Calculated properties

According to r2SCAN, CuPt-type InGaP2 has a r2SCAN band gap at room temperature of 0.95 eV. In the lab, InGaP2 (R3m) shows a band gap of 1.85 eV (CuPt-ordered, 298 K, ordered alloy, smallest gap observed).
According to r2SCAN, tetragonal Mg2SnGeP4 (space group I-4) has a r2SCAN band gap at room temperature of 1.69 eV.
According to r2SCAN, orthorhombic strontium zinc sulfide (Sr2ZnS3) (space group Pnma) has a r2SCAN band gap at room temperature of 2.56 eV.
At the r2SCAN level, orthorhombic Ba2SiO4 shows a r2SCAN band gap at room temperature of 4.64 eV.
At the r2SCAN level, hexagonal NaHg2O2I (space group P6222) shows a r2SCAN band gap at room temperature of 1.53 eV.
According to r2SCAN, BeSiP2 (space group I-42d) has a r2SCAN band gap at room temperature of 1.35 eV.
At the r2SCAN level, tetragonal silver zinc aluminum sulfide (AgZn2AlS4) (space group I-42m) shows a r2SCAN band gap at room temperature of 2.20 eV.
According to r2SCAN, diamond-cubic Ge (space group Fd-3m) has a r2SCAN band gap at room temperature of 0.24 eV.
According to r2SCAN, triclinic lithium aluminum molybdenum oxide (LiAlMo2O8) (space group P-1) has a r2SCAN band gap at room temperature of 2.86 eV.
According to r2SCAN, orthorhombic MgSnN2 has a r2SCAN band gap at room temperature of 1.31 eV. Experiment gives MgSnN2 (alloy, Fm-3m) a band gap of 2.3 eV.
According to r2SCAN, tetragonal calcium aluminum oxide (Ca3Al2O6) (space group I4/mmm) has a r2SCAN band gap at room temperature of 2.53 eV.
At the r2SCAN level, paracostibite (CoSbS) shows a r2SCAN band gap at room temperature of 0.41 eV. In experiments on CoSbS (Pbca), the band gap is 0.62 eV (single crystal, 10 K, absorption edge in optical conductivity).
At the r2SCAN level, delafossite CuAlO2 (space group R-3m) shows a r2SCAN band gap at room temperature of 1.87 eV.
According to r2SCAN, cubic gallium aluminum nitride (Ga3AlN4) (space group P-43m) has a r2SCAN band gap at room temperature of 2.47 eV. In experiments on Al0.25Ga0.75N (alloy, amorphous), the optical gap is 4.1 eV (film, from transmission cutoff near 300 nm, UV-visible transmission).
At the r2SCAN level, tetragonal AgCuCdSiSe4 (space group I-4) shows a r2SCAN band gap at room temperature of 0.59 eV.
According to r2SCAN, α-TeO2 (space group P41212) has a r2SCAN band gap at room temperature of 2.85 eV. As measured, TeO2 (P41212) has a band gap of 3.58 eV (powder, 295 K, diffuse reflectance).
According to r2SCAN, orthorhombic-I HfO2 has a r2SCAN band gap at room temperature of 4.19 eV. Experiment gives HfO2 (phase not stated) a band gap of 5.65 eV (300 K).
At the r2SCAN level, monoclinic scandium aluminum nitride (ScAl3N4) (space group Cm) shows a r2SCAN band gap at room temperature of 3.64 eV.
According to r2SCAN, tetragonal Cu2AlBSe4 (space group I-4) has a r2SCAN band gap at room temperature of 1.67 eV.
At the r2SCAN level, trigonal GeSi3O8 (space group P3221) shows a r2SCAN band gap at room temperature of 4.79 eV.
At the r2SCAN level, calcite-type GaBO3 (space group R-3c) shows a r2SCAN band gap at room temperature of 4.12 eV.